Calculations on CdPb3Te4 (space group #166) ((0001)-plane biaxial strain: -1.2%) with hybrid DFT (HSE06) yield a calculated smallest direct gap of 1.224 eV, a hole effective mass (harmonic mean over directions) of 0.240 m₀, a ΔE vs. the undeformed cell of 2.015 meV per atom and a half-trace of the in-plane stress tensor (compression negative) of -0.814 GPa.
With DFT (LDA), we obtain for HgMoO4 (space group #13) a calculated smallest direct gap of 1.923 eV.
With DD-r²SCANH, we obtain for perovskite KO3Ta (P4mm starting geometry) a calculated smallest direct gap of 4.669 eV. Experimentally, it has a smallest direct gap of 4.15 eV (295 K, spectroscopic ellipsometry).
Calculations on AgAuN2O6 (space group #3) (pressurized to 4 GPa) with sX-LDA yield a calculated smallest direct gap of 2.890 eV.
With hybrid DFT (HSE06), we obtain for ordered Sn0.5Si6.5Pb (space group #111) ((001)-plane biaxial strain: +1.2%) a calculated smallest direct gap of 0.370 eV.
With TASK, we obtain for Cl10H6Pb4Si4 (space group #2) (uniaxial ε_[100] = -3.6%, ε_⊥ = 0) a calculated smallest direct gap of 2.827 eV.
Calculations on SnPb5Se3TeS2 (space group Cm) with r²SCAN-L yield a calculated smallest direct gap of 0.465 eV.
With hybrid DFT (HSE06), we obtain for beta-O3W (space group #60) (-3% (001) biaxial strain, out-of-plane dimension fixed) a calculated smallest direct gap of 3.064 eV and a hole effective mass (harmonic mean over directions) of 1.676 m₀. Experimentally, unstrained O3W (P21/c) has a smallest direct gap of 3.5 eV (direct optical gap, photoelectrochemical).
Calculations on H6Mg2Ru (space group #225) (uniaxially strained by +1% along [111]) with vdW-DF3-opt1 yield a calculated smallest direct gap of 3.101 eV.
With GW (G0W0@r²SCAN), we obtain for BrI2NbO (space group #12) a calculated smallest direct gap of 2.076 eV.
Calculations on AgO3Ta (space group #12) with M08-SO yield a calculated smallest direct gap of 6.505 eV.
Calculations on CaO8Rb2Se2 (space group #166) (fixed Rb2PbSe2O8 cell) with GW (G0W0@HSE06) yield a calculated smallest direct gap of 7.565 eV.